DFT results

Formula	Space group	Case	Theory	Remark	Result	measured
Hg₃MgS₄	R3m	-	AM05	-	volume 25.0 Å³ per atom	-
AgAl₈Ga₄La₂Pt	I4/mmm	-	AM05	doubtful: it includes the strain energy of another functional's geometry	formation energy -0.51 eV per atom	-
Ag₄AuCuNb₂Te₈	I-4m2	-	DFT (PBEsol)	-	hole mass (harmonic mean over directions) 0.470 m_e	-
CuGeSe₂	R-3m	-	PET-OMAD-S (machine-learned potential)	-	bulk modulus 80 GPa	-
MnNi₆Zn	P-6m2	under uniaxial strain of -2.4% in the [1-100] direction	DFT (r2SCAN)	-	lattice constant a 4.959 Å; lattice constant c 4.089 Å; density 8.852 g/cm³; mean distance to the nearest neighbour 2.453 Å; shortest distance from Ni to its first shell of neighbours 2.433 Å; longest distance from Ni to its first shell of neighbours 2.623 Å	-
CH4N2Se	P21212	-	HSE12s+SOC	doubtful	hole mass (harmonic mean over directions) 1.238 m_e	-
AsCd₆Cs₃P₅Rb₃	P31m	under uniaxial strain of -0.75% in the [1-100] direction	DFT (r2SCAN)	-	energy relative to the unstrained cell 0.479 meV/atom; uniaxial stress, positive in tension -0.560 GPa	-
Hf₂NbS₈Ta	P3m1	-	r2SCAN+rVV10	-	density of states within about 0.4 eV of the Fermi level 0.338 states/eV per atom; shear modulus (Hill average) 29.56 GPa; Young's modulus (Hill average) 71.89 GPa; elastic constant C11 156.3 GPa; elastic constant C12 34.66 GPa; elastic constant C13 9.26 GPa	-
K2Sc2Bi2S	I4/mmm	-	rVV10	-	volume 31.6 Å³ per atom	-
CsHSe	P2₁/m	-	DFT (r2SCAN)	-	volume 34.3 Å³ per atom	-
D03 Cu₃Sn	-	at 4 gigapascals	DFT (PBEsol)	-	volume 13.5 Å³ per atom	Cu3Sn (Cmcm) at ambient pressure: volume 14.29 Å³/atom (293 K, diffraction)
F₆MoNa₂	P-31m	-	MS1	doubtful: it includes the strain energy of another functional's geometry	formation energy -2.62 eV per atom	-